Simulation summary

[SevenNet-0 (machine-learned potential)] PbZn₂SeTe₂ (#156): volume per atom = 31.9 Å3/atom
[GAM] Sr5PbSe6 (P-31m): Debye temperature ΘD from the average sound velocity = 226.2 K
[r2SCAN-L] MgSnAs2O8 (C2/m) (remark: doubtful): directional harmonic mean hole mass ⟨1/mh*⟩⁻¹ = 2.060 m_0
[r2SCAN+D3(BJ)] HfZrTaSe₆ (#146): heat of formation = -1.32 eV/atom
[GGA-PBEsol] α-V₂O₅ (#59): volume per atom = 12.6 Å3/atom; vs measured: volume = 12.91 Å³/atom (diffraction)
[vdW-DF-cx] CaSi₂O₅ (#15), lattice fixed to that of CaGe₂O₅: calculated band gap = 3.63 eV
[HSE] FeCuC5N6O (I4mm), +1.6% biaxial strain in the (110) plane, other dimensions held: total magnetic moment per atom = 0.07 μB per atom
[PBEsol+SOC] UGa (#65), starting from the Cmcm structure (remark: doubtful): density of electronic states g(E) within roughly 0.4 eV on either side of the Fermi level = 2.030 states/eV per atom, maximum local spin moment = 0.668 Bohr magnetons, maximum magnitude of the site-projected orbital moment = 0.330 Bohr magnetons, ΔE relative to Cmmm = 2.93 meV atom⁻¹
[PET-OMat-S (machine-learned potential)] NiAg2Mn2O6 (R-3) (remark: not the ground state): elastic stiffness constant C11 = 217.8 GPa, elastic stiffness constant C12 = 79.23 GPa, elastic stiffness constant C13 = 58.04 GPa, elastic stiffness constant C33 = 157.2 GPa, elastic stiffness constant C44 = -12.72 GPa
[r²SCAN] Rh₃Ni₃Ru₂Al₈ (#123): elastic stiffness constant C33 = 324.6 GPa, elastic stiffness constant C44 = 129.4 GPa, isotropic Poisson ratio (VRH) = 0.278, longitudinal acoustic velocity (polycrystalline average) = 6.821 km s⁻¹, polycrystalline transverse sound velocity = 3.784 km s⁻¹, Debye temperature ΘD from the average sound velocity = 537.8 K
[GGA-PBEsol] Li2TiF6 (P42/mnm), at 6 GPa: relative volume variation = -8.372 %
[r²SCAN] MoFe3 (P63/mmc) (remark: doubtful: it relaxed to a cell whose proportions differ from the given one's by over 8%): total magnetic moment per atom = 1.37 μB per atom
[GGA-PBEsol] Au₃CoIn₂ (#156): volume per atom = 17.7 Å3/atom
[HSE] stannite Cu2CdSiTe4 (I-42m), -4.5% biaxial strain in the (100) plane: calculated minimum direct energy gap = 1.137 eV
[CAM-B3LYP] ordered Cd₀.₂₅Hg₀.₂₅Zn₀.₅Se (#6): calculated band gap = 3.80 eV
[rev-vdW-DF2] SiSe₂ (#164): shear modulus (VRH average) = 26.64 GPa, isotropic Young's modulus in the Voigt–Reuss–Hill (VRH) scheme = 65.28 GPa, ΔE relative to I4̄2d = 65.35 meV atom⁻¹, isotropic Poisson ratio (VRH) = 0.225